We ran LDA on 2H-WSSe in P63mc and found that its average volume per atom is 18 Å3/atom.

When ScTaO4 in I-4m2 is calculated with GGA-PBE, the cell length a is 3.954 Å, the c-axis length is 10.36 Å, the mass per unit volume is 5.943 g cm⁻³ and the mean nearest-neighbour distance is 2.006 Å.

We ran PET-OMat-S+D3(BJ) (machine-learned potential) on GaTaC2 in P63mc (on the lattice of GaVC2) and found that its minimum optical phonon frequency ω_min at the Γ point (imaginary modes negative) is 37.42 1/cm.

When HfTiCSi in R3m (+1.5% biaxial strain in the (0001) plane) is calculated with r²SCAN, the DOS near E_F (about ±0.2 eV) is 0.418 states/eV per atom, the mean carrier speed at the Fermi energy is 4.875 10⁵ m/s, the strain energy is 4.406 meV atom⁻¹ and the mean biaxial stress (tension positive) is 3.481 GPa.

When ZnS in P63mc (started as P63mc (form 1)) is calculated with r²SCAN, the average volume per atom is 20 Å3/atom. Experiment gives it a volume of 19.78 Å³/atom (16-layer polytype, diffraction).

We ran GGA-PBEsol on Ti3Pb in P63/mmc (on the lattice of Ti3Al) and found that its mean nearest-neighbour distance is 2.781 Å and its Pb-site bond length averaged over the 12 nearest neighbours is 2.847 Å.

We ran GGA-PBE on ZrTiN2 in P4/mmm (+3% uniaxial strain along [001], other dimensions held) and found that its DOS near E_F (about ±0.2 eV) is 0.454 states/eV per atom, its mean carrier speed at the Fermi energy is 6.797 10⁵ m/s, its strain energy is 14.32 meV atom⁻¹ and its uniaxial normal stress (compression negative) is 13.45 GPa.

When Cs2HfTiBr6 in P-3m1 is calculated with RPBE, the DOS near E_F (about ±0.2 eV) is 0.155 states/eV per atom, the spin polarisation of the electronic states near the Fermi level is 7.78 % and the maximum local spin moment is 1.664 Bohr magnetons.

When PtOTe in P3m1 is calculated with PBE+rVV10L, the calculated electronic band gap is 0.0 eV.

We ran GFN1-xTB (tight binding) on HfTi3O8 in C222 and found that its average volume per atom is 11 Å3/atom.

We ran PET-OMAD-S (machine-learned potential) on gamma-Nb5Si3 (at 8 GPa) and found that its average volume per atom is 15 Å3/atom. As measured, Nb5Si3 (I4/mcm) at ambient pressure has a volume of 16.03 Å³/atom (diffraction).

When NaAg2BiS4 in I-42m is calculated with LDA, the average volume per atom is 25 Å3/atom.